Compound & Space group & System & measured & Functional & Remark & Volume [Å³ per atom] \\
\hline
K1 O6 Ti1 Zr2 & P4/mmm & - & - & PBEsol & - & 13.3 \\
PbPtF6 & R-3m & - & - & PBEsol & - & 13.5 \\
Al1 Ga2 P3 & Imm2 & - & - & PET-OMat-S (machine-learned potential) & - & 20.9 \\
In1 Nb1 O6 V1 & P4₂nm & - & - & PBE+U & - & 11.9 \\
beta-quartz silicon dioxide & - & - & volume 13.23 Å³/atom (diffraction) & LDA & - & 13.4 \\
gallium(III) nitride (GaN) & - & (0001)-plane biaxial strain: +3% & unstrained GaN (P63mc): volume 11.52 Å³/atom (diffraction) & Tersoff (force field) & - & 11.9 \\
ordered Mg₀.₂₅Cd₀.₂₅Zn₀.₅O & P4mm & - & - & r2SCAN & - & 13.5 \\
PbGe7 & Pmm2 & - & - & GFN1-xTB (tight binding) & - & 26.1 \\
Ge1 N4 Si2 & P2₁/m & - & - & LDA & - & 11.0 \\
Al1 Ir1 Ru1 Ti1 & P4mm & at p = 6 GPa & - & LDA & - & 13.2 \\
ordered PdGe₀.₅Si₀.₅ & P2₁ & - & - & PET-OMAD-S (machine-learned potential) & doubtful: it relaxed to a cell whose proportions differ from the given one's by over 8% & 14.8 \\
body-centered cubic tantalum metal & - & at p = 20 GPa & Ta (Im-3m) at ambient pressure: volume 18.01 Å³/atom (diffraction) & r2SCAN & - & 16.6 \\
As3 Ga2 In4 P3 & Cm & ε_[001] = +2%, uniaxial & - & PBEsol & - & 25.0 \\
C3 Ge2 Si5 & R3m & at p = 2.5 GPa & - & PBEsol & - & 13.3 \\
Al2 Ru1 & I4/mmm & at p = 20 GPa & - & PET-OMat-S (machine-learned potential) & - & 12.7 \\
elemental silver (Ag) & - & - & volume 16.87 Å³/atom (diffraction) & rSCAN & - & 17.2 \\
C5 Ge5 Si1 Sn1 & Pm & ε_[010] = -1%, uniaxial & - & PBEsol & - & 13.8 \\
N8 Si3 Zr3 & R3 & - & - & PBE & - & 12.0 \\
Ga2O3 & Ia-3 & - & Ga2O3 (C2/m): volume 10.44 Å³/atom (273 K, diffraction) & PBEsol & - & 10.0 \\
N2 Sc1 Y1 & P4/mmm & - & - & PET-OMat-S (machine-learned potential) & - & 13.2 \\
Ru9Pt & P-6m2 & - & - & SevenNet-l3i5 (machine-learned potential) & - & 14.2 \\
ordered InAs₀.₇₅Sb₀.₂₅ & Amm2 & (001)-plane biaxial strain: -4.5% & - & r2SCAN & - & 28.7 \\
C1 Gd3 Sb1 & Pm-3m & - & - & PET-OMat-S (machine-learned potential) & - & 24.1 \\
cinnabar mercuric telluride & - & - & HgTe (F-43m): volume 33.85 Å³/atom (diffraction) & LDA & doubtful: it relaxed to a cell whose proportions differ from the given one's by over 8% & 26.2 \\
Co1 Cu1 & Pmm2 & (001)-plane biaxial strain: -0.75% & - & PET-OMat-S (machine-learned potential) & - & 11.2 \\
ordered Mg₀.₅Zn₀.₅Se & P6₃mc & (0001)-plane biaxial strain: +1.2% & - & LDA & - & 23.8 \\
sodium silicide (NaSi) & C2/c & - & volume 24.23 Å³/atom (293 K, diffraction) & PBEsol & - & 23.2 \\
khatyrkite (Al₂Cu) & - & - & volume 14.96 Å³/atom (diffraction) & PBEsol & - & 14.5 \\
C1 Ge7 Pb2 Si6 & P3m1 & at p = 0.5 GPa & - & r2SCAN & - & 21.9 \\
ZrCuGa2 & P4/nmm & - & - & PBEsol & - & 16.1 \\
rorisite (CaFCl) & P4/nmm & (100)-plane biaxial strain: +1.2% & unstrained CaFCl (P4/nmm): volume 17.23 Å³/atom (diffraction) & PBE & - & 18.0 \\
germanium antimonide (GeSb) & P4/mmm & - & - & LDA & - & 24.0 \\